Calculated properties

[DFT (PBEsol)] HfV3O8 (space group Pmmm, No. 47): density of states within about 0.4 eV of the Fermi level = 0.550 states/eV per atom, spin polarisation near the Fermi level = 94.40 %, largest spin moment on one atom = 1.074 μB
[GW (G₀W₀@PBEsol)] InAlN2 (space group P3m1), -0.5% biaxial strain in the (0001) plane: calculated smallest direct gap = 1.916 eV [lab value: Al0.5In0.5N (alloy, wurtzite, P63mc): optical gap = 2.56 eV (film, sputtered on sapphire, degenerate n-type 10^20-10^21 cm-3, Burstein-Moss shifted)]
[DFT (PBE)] Ta3AlC2 (space group P63/mmc), -0.75% biaxial strain in the (0001) plane: density of states within about 0.4 eV of the Fermi level = 0.184 states/eV per atom, energy relative to the unstrained cell = 2.337 meV/atom, mean in-plane stress, positive in tension = -3.805 GPa
[PET-OMAD-S (machine-learned potential)] Hf3TiN4 (space group Pm-3m, No. 221), +3% (001) biaxial strain: energy relative to the unstrained cell = 33.71 meV/atom, mean in-plane stress, positive in tension = 15.57 GPa
[GW (G₀W₀@PBE)] BiAsSe2Te (space group R3m, No. 160), constrained to the BiSbSe2Te lattice: calculated band gap = 0.56 eV
[GW (G₀W₀@PBE)] InY2AlN4 (space group P3m1): calculated smallest direct gap = 1.837 eV
[DFT-LDA] TaGe (space group P63/mmc, No. 194): density of states within about 0.2 eV of the Fermi level = 0.788 states/eV per atom, mean Fermi velocity = 4.114 10⁵ m/s
[PBE+D3(BJ)] Al4Se3S (space group R3m, No. 160): hole mass (harmonic mean over directions) = 0.460 m_e
[DFT (PBE)] CaHBO3 (space group P21/c, No. 14): electron effective mass = 0.52 m_e
[DFT (r2SCAN)] Ga3N2As (space group P3m1), +1% biaxial strain in the (0001) plane, other dimensions held: mean distance to the nearest neighbour = 2.037 Å, shortest distance from N to its first shell of neighbours = 1.950 Å, longest distance from N to its first shell of neighbours = 2.083 Å
[DFT (PBEsol)] ScYO3 (space group R32, No. 155): volume = 12.8 Å³/atom
[DFT (PBEsol)] CdHgTe2 (space group P-4m2, No. 115), -1% (100) biaxial strain: energy relative to the unstrained cell = 1.414 meV/atom, mean in-plane stress, positive in tension = -0.638 GPa
[DFT (r2SCAN)] Cu2Ga2HfSnO8 (space group Imm2, No. 44): magnetic moment = 0.03 μB/atom
[WC] tetra-auricupride (AuCu), under 4.5 GPa pressure: volume = 13.9 Å³/atom [lab value: AuCu (P4/mmm) at ambient pressure: volume = 14.39 Å³/atom (diffraction)]
[PET-OMat-S (machine-learned potential)] Mn3Ni3AsP2 (space group P-62m, No. 189) (remark: not the ground state): elastic constant C44 = 64.53 GPa
[DFT-LDA] ZrS2, sheet, -1% biaxial strain in its plane: electron affinity = 5.63 eV
[SevenNet-0 (machine-learned potential)] Y3Ir2Ga2Sb2 (space group C2/m, No. 12): shear modulus (Hill average) = 21.95 GPa, Young's modulus (Hill average) = 60.47 GPa, Poisson's ratio (Hill average) = 0.377, longitudinal speed of sound in a polycrystal = 3.539 km/s, transverse speed of sound in a polycrystal = 1.570 km/s, elastic Debye temperature = 189.9 K
[LDA (VWN)] MoReS4, 2D slab, under an in-plane biaxial strain of -0.75%: density of states within about 0.2 eV of the Fermi level = 0.525 states/eV per atom
[DFT (PBE)] SiSe2 (space group I-42d), on the lattice of GeSe2: bulk modulus = 13 GPa
[rev-vdW-DF2] Pb2SbTaO6 (space group Pmm2, No. 25): formation energy = -1.84 eV/atom
[DFT (PBEsol)] W3Mo2 (space group Fmmm), -3% biaxial strain in the (001) plane: calculated band gap = 0.00 eV
[DFT (PBEsol)] LiPdGa2 (space group Fm-3m): volume = 14.1 Å³/atom [lab value: volume = 13.87 Å³/atom (diffraction)]
[hybrid DFT (HSE06)] Cd2Ge2N3Br3 (space group R3, No. 146), constrained to the Cd2Ge2N3Cl3 lattice: calculated smallest direct gap = 1.127 eV
[DFT (PBE)] Ni4GeSi3 (space group Pm, No. 6), -1.2% (010) biaxial strain: density of states within about 0.2 eV of the Fermi level = 0.279 states/eV per atom, mean in-plane stress, positive in tension = -2.083 GPa
[PET-MAD-S 1.6+D3(BJ) (machine-learned potential)] Y2Sc3Ga2N7 (space group Imm2, No. 44): lowest optical phonon at the zone centre (negative if imaginary) = -140.4 cm⁻¹
[PW91] NbWTe4, 2D slab (remark: doubtful: the average over energy may be far from the value at the Fermi level itself, and can even change the other way): density of states within about 0.2 eV of the Fermi level = 0.655 states/eV per atom
[hybrid DFT (HSE06)] CuAlO2 (space group Pna21): calculated band gap = 2.15 eV
[DFT (PBE)] 24R-zinc sulphide (space group R3m, No. 160), -1.5% (11-20) biaxial strain: lattice constant c = 74.39 Å, density = 4.080 g/cm³, mean distance to the nearest neighbour = 2.339 Å, shortest distance from S to its first shell of neighbours = 2.338 Å, longest distance from S to its first shell of neighbours = 2.351 Å, strain normal to the (11-20) plane = 1.232 % [lab value: unstrained ZnS (21R, R3m): a = 3.82, c = 65.52 Å (hexagonal axes); unstrained ZnS (phase not stated): density = 4.09 g/cm³ (298 K, CVD)]
[DFT (PBE)] B1 quicklime, biaxially strained by +3% in the (001) plane, cell otherwise fixed (remark: without LO-TO splitting): highest zone-center phonon = 263 cm-1 [lab value: unstrained CaO (Fm-3m): highest zone-centre phonon = 311 cm⁻¹]
[MACE-MPA-0 (machine-learned potential)] KBaPbNbO6 (space group F-43m): bulk modulus = 126 GPa
[r2SCAN+D3(BJ)] In2Ga2N3As (space group P3m1, No. 156), under 2 GPa pressure: lattice constant a = 3.201 Å, lattice constant c = 14.11 Å, density = 6.444 g/cm³, mean distance to the nearest neighbour = 2.068 Å, shortest distance from N to its first shell of neighbours = 1.936 Å, longest distance from N to its first shell of neighbours = 2.160 Å
[HSE06@PBE] LaNbSe4 (space group I41/a, No. 88), biaxially strained by -3% in the (001) plane, cell otherwise fixed: calculated band gap = 1.69 eV